Calculated properties

With PBE, we obtain for CoNi2WO6 (space group R3) (at 8 GPa) a unit cell dimension a of 4.981 angstrom, a lattice constant c of 13.95 angstrom, a ρ_calc of 7.579 g/cm3, an average nearest-neighbor distance of 1.939 angstrom, a smallest first-neighbour distance of tungsten of 1.894 angstrom and a largest W–ligand distance in the first coordination shell of 2.002 angstrom.
Calculations on CdMnSSe (space group Cm) (biaxially strained by -0.5% in the (001) plane) with PBEsol yield a unit cell dimension a of 15.05 angstrom, a lattice parameter b of 4.102 angstrom, a lattice constant c of 7.161 angstrom, a ρ_calc of 4.729 g/cm3, an average nearest-neighbor distance of 2.457 angstrom and a smallest first-neighbour distance of sulfur of 2.373 angstrom.
With PBEsol, we obtain for γ-Si3N4 (space group Fd-3m) (at 4.5 GPa) a unit cell dimension a of 7.710 angstrom, a ρ_calc of 4.066 g/cm3, an average nearest-neighbor distance of 1.798 angstrom, a smallest first-neighbour distance of nitrogen of 1.768 angstrom, a largest N–ligand distance in the first coordination shell of 1.872 angstrom and a volume strain εV of -1.404 %. When Si3N4 (spinel-type high-pressure modification, Fd-3m) is measured, a = 7.738 Å. When Si3N4 (γ, Fd-3m) at ambient pressure is measured, the density is 3.93 g/cm³ (powder, X-ray density, X-ray diffraction).
With PBE, we obtain for HfZrO4 (space group P-4m2) (biaxially strained by +1% in the (110) plane) a unit cell dimension a of 3.619 angstrom, a lattice constant c of 5.299 angstrom, a ρ_calc of 7.984 g/cm3, an average nearest-neighbor distance of 2.076 angstrom, a smallest first-neighbour distance of oxygen of 2.075 angstrom and a largest O–ligand distance in the first coordination shell of 2.076 angstrom.
With PBE, we obtain for VWN2 (space group Imm2) (+0.8% uniaxial strain parallel to [001]) a unit cell dimension a of 2.824 angstrom, a lattice parameter b of 5.515 angstrom, a lattice constant c of 4.919 angstrom, a ρ_calc of 11.39 g/cm3, an average nearest-neighbor distance of 2.132 angstrom and a smallest first-neighbour distance of vanadium of 2.131 angstrom.
With PBEsol, we obtain for Cs2SiP2 (space group Ibam) (-0.5% uniaxial strain parallel to [010]) a unit cell dimension a of 7.396 angstrom, a lattice parameter b of 14.00 angstrom, a lattice constant c of 6.144 angstrom, a ρ_calc of 3.715 g/cm3, an average nearest-neighbor distance of 2.746 angstrom and a smallest first-neighbour distance of silicon of 2.280 angstrom. In the lab, Cs2SiP2 (Ibam) shows a = 7.462, b = 14.127, c = 6.196 Å (diffraction, on the paper's own axes).
Calculations on Cd2SSe (space group Cm) (biaxially strained by -1% in the (100) plane) with PBE yield a unit cell dimension a of 15.95 angstrom, a lattice parameter b of 4.237 angstrom, a lattice constant c of 10.09 angstrom, a ρ_calc of 5.080 g/cm3, an average nearest-neighbor distance of 2.586 angstrom and a smallest first-neighbour distance of selenium of 2.641 angstrom.
Calculations on cristobalite-type BAsO4 with PBE yield a unit cell dimension a of 4.588 angstrom, a lattice constant c of 6.873 angstrom, a ρ_calc of 3.438 g/cm3, an average nearest-neighbor distance of 1.521 angstrom, a smallest first-neighbour distance of oxygen of 1.481 angstrom and a largest O–ligand distance in the first coordination shell of 1.481 angstrom. Experimentally, it has a = 4.468, c = 6.81 Å (H0_7) and a density of 3.64 g/cm³ (tetragonal, 298 K).
With PBE+U, we obtain for Fe2Cr3CoO8 (space group Cm) a unit cell dimension a of 10.33 angstrom, a lattice parameter b of 6.061 angstrom, a lattice constant c of 6.038 angstrom and an angle β between the conventional lattice vectors a and c of 125.5 degrees.
Calculations on AlTaO4 (space group Pbcn) (biaxially strained by -0.5% in the (010) plane) with PBEsol yield a unit cell dimension a of 4.452 angstrom, a lattice parameter b of 11.35 angstrom, a lattice constant c of 4.743 angstrom, a ρ_calc of 7.539 g/cm3, an average nearest-neighbor distance of 1.886 angstrom and a smallest first-neighbour distance of tantalum of 1.917 angstrom. In experiments on AlTaO4 (Pbcn), a = 4.473, b = 11.308, c = 4.775 Å (diffraction, on the paper's own axes). In experiments on unstrained AlTaO4 (alumotantite, Pbcn), the density is 7.47 g/cm³.
With PBEsol, we obtain for tetragonal Ru2Si3 (space group P-4c2) (-4.5% uniaxial strain parallel to [001]) a unit cell dimension a of 5.626 angstrom, a lattice constant c of 8.447 angstrom, a ρ_calc of 7.114 g/cm3, an average nearest-neighbor distance of 2.310 angstrom, a smallest first-neighbour distance of ruthenium of 2.287 angstrom and a largest Ru–ligand distance in the first coordination shell of 3.028 angstrom. Experimentally, unstrained Ru2Si3 (tetragonal, P-4c2) has a = 5.52 Å and a density of 6.96 g/cm³ (300 K).
Calculations on cubic perovskite NdNiO3 (pressure: 3 GPa) with PBEsol yield a unit cell dimension a of 3.715 angstrom, a ρ_calc of 8.130 g/cm3, an average nearest-neighbor distance of 2.011 angstrom and an average distance from the Nd site to its 12 nearest neighbors of 2.627 angstrom.